When BaGe2F6 in Immm is calculated with DFT (r2SCAN) (remark: without LO-TO splitting), the top zone-centre optical mode is 433 cm-1.

We ran EAM (force field) on AuNiPt4 in P4/mmm (remark: without LO-TO splitting) and found that its top zone-centre optical mode is 229 cm-1.

We ran PET-OMat-S (machine-learned potential) on CuCo2Y2 in Immm (on the lattice of Y2Ir2Cu) (remark: without LO-TO splitting) and found that its top zone-centre optical mode is 194 cm-1.

We ran HISS on Mo2Ti3 in R-3m (remark: without LO-TO splitting) and found that its top zone-centre optical mode is 278 cm-1.

When RuNbZrN3 in P6322 is calculated with MACE-MPA-0 (machine-learned potential) (remark: without LO-TO splitting), the top zone-centre optical mode is 496 cm-1.

When NiGeO3 in R-3 is calculated with HSEsol (remark: without LO-TO splitting), the top zone-centre optical mode is 733 cm-1.

When Zn3PdRh2 in P4/mmm is calculated with PET-OMAD-S (machine-learned potential) (remark: without LO-TO splitting), the top zone-centre optical mode is 226 cm-1.

We ran DFT (r2SCAN) on CuPd2Zn in Fm-3m (remark: without LO-TO splitting) and found that its top zone-centre optical mode is 210 cm-1.

When Al5As2Sb3 in R-3m is calculated with DFT-PBEsol (remark: without LO-TO splitting), the top zone-centre optical mode is 285 cm-1.

We ran hybrid DFT (HSE06) on A15 RhNb3 (-2% biaxial strain in the (111) plane) (remark: without LO-TO splitting) and found that its top zone-centre optical mode is 335 cm-1.

When Li2Rb2SeTe in P4mm is calculated with PET-MAD-S 1.6 (machine-learned potential) (remark: without LO-TO splitting), the top zone-centre optical mode is 331 cm-1.

When Sn8AuCu in C222 is calculated with DFT-PBEsol (remark: without LO-TO splitting), the top zone-centre optical mode is 156 cm-1.

We ran DFT (r2SCAN) on PdK2Cl4 in P4/mmm (remark: without LO-TO splitting) and found that its top zone-centre optical mode is 323 cm-1. As measured, PdK2Cl4 (P4/mmm) has a highest zone-centre phonon of 332 cm⁻¹ (powder, far-infrared spectrum).

We ran DFT (r2SCAN) on Al2InB2N5 in Imm2 (remark: without LO-TO splitting) and found that its top zone-centre optical mode is 947 cm-1.

When stannite SnHgCu2Te4 is calculated with PET-MAD-S 1.6 (machine-learned potential) (remark: without LO-TO splitting), the top zone-centre optical mode is 182 cm-1.

When CdGeN2 in I-42d is calculated with SevenNet-l3i5 (machine-learned potential) (remark: without LO-TO splitting), the top zone-centre optical mode is 697 cm-1.

When GaCdSbSe in R3m (on the lattice of CdGaAsSe) is calculated with DFT (r2SCAN) (remark: without LO-TO splitting), the top zone-centre optical mode is 262 cm-1.

When Ir2MoTi3 in Cmmm (-0.5% biaxial strain in the (001) plane) is calculated with hybrid DFT (HSE06) (remark: without LO-TO splitting), the top zone-centre optical mode is 313 cm-1.

We ran HSE06+D3(BJ) on H3BOF4 in P-1 (at 1.5 GPa) (remark: without LO-TO splitting) and found that its top zone-centre optical mode is 3316 cm-1.

When CuSr2LiO4 in P4/mmm (on the lattice of LiSr2AgO4) is calculated with DFT-PBEsol (remark: without LO-TO splitting), the top zone-centre optical mode is 537 cm-1.

We ran DFT (LDA) on CsCl-type CsI in Pm-3m (at 1 GPa) (remark: without LO-TO splitting) and found that its top zone-centre optical mode is 78 cm-1. In the lab, CsI (Pm-3m) at ambient pressure shows a highest zone-centre phonon of 63.7 cm⁻¹ (give or take 1.7).

When GaCuIr2 in Fm-3m is calculated with DFT-PBEsol (remark: without LO-TO splitting), the top zone-centre optical mode is 230 cm-1.

When Ni2AuAg3 in P4/mmm is calculated with HISS (remark: doubtful; without LO-TO splitting), the top zone-centre optical mode is 193 cm-1.

When GaAlIn2B2N6 in P1 is calculated with DFT-PBEsol (remark: without LO-TO splitting), the top zone-centre optical mode is 1276 cm-1.

When Zn4S2SeTe in P-4m2 is calculated with PET-MAD-S 1.6 (machine-learned potential) (remark: without LO-TO splitting), the top zone-centre optical mode is 311 cm-1.

When Zn2Hg3Se5 in R3m is calculated with PET-MAD-S 1.6 (machine-learned potential) (remark: without LO-TO splitting), the top zone-centre optical mode is 222 cm-1.

When AgPtZn2 in P4/mmm is calculated with DFT-PBEsol (remark: without LO-TO splitting), the top zone-centre optical mode is 195 cm-1.

We ran PET-OMat-S (machine-learned potential) on NaK2Sb in F-43m (remark: without LO-TO splitting) and found that its top zone-centre optical mode is 126 cm-1.

When RuLaSrBaO6 in R3 (+3% uniaxial strain along [11-20], other dimensions held) is calculated with MACE-MPA-0 (machine-learned potential) (remark: not the ground state; without LO-TO splitting), the top zone-centre optical mode is 671 cm-1.

When Cs2GeCl5Br in I4mm is calculated with PET-OMat-S (machine-learned potential) (remark: without LO-TO splitting), the top zone-centre optical mode is 280 cm-1.

We ran PET-MAD-S 1.6 (machine-learned potential) on SnPb5Te6 in C2/m (+0.75% biaxial strain in the (100) plane) (remark: without LO-TO splitting) and found that its top zone-centre optical mode is 106 cm-1.

We ran DFT (r2SCAN) on Rh4Ni2AlIn5 in I4/mmm (on the lattice of Co4Ni2AlIn5) (remark: without LO-TO splitting) and found that its top zone-centre optical mode is 308 cm-1.